Na2H2SbCl [Pm, No. 6] / PET-OMat-S (machine-learned potential) / average volume per atom 23.3 Å³/atom
InAl5P6 [Pmm2] / DFT-r2SCAN / static dielectric constant κ 10.0
TaPI [P3m1, No. 156] / DFT (LDA) (remark: doubtful) / density of states N(E) averaged over approximately EF ± 0.4 eV 0.512 states/eV per atom
Zr4TiO10 [I4/mmm, No. 139] / DFT-PBE / calculated electronic band gap 1.52 eV; vs expt.: Zr0.8Ti0.2O2 (alloy, tetragonal, P42/nmc): band gap 3.68 eV (film, photocurrent spectroscopy)
SnS2 [I4/m] / HSE06@PBE / calculated Eg (direct) 1.140 eV; vs expt.: SnS2 (CdI2 type, P-3m1): smallest direct gap 2.88 eV (single crystal, forbidden direct transitions, optical absorption)
BiSb3Te6, atomically thin sheet / DFT (LDA) / calculated Eg (direct) 0.895 eV
Ca2Si2S3Te3 [C2/m] / rev-vdW-DF2 / average volume per atom 24.5 Å³/atom
TaGaTe4 [P2/m, No. 10], on the lattice of GaVTe4 / r2SCAN+D3(BJ) / density of states N(E) averaged over approximately EF ± 0.4 eV 0.405 states/eV per atom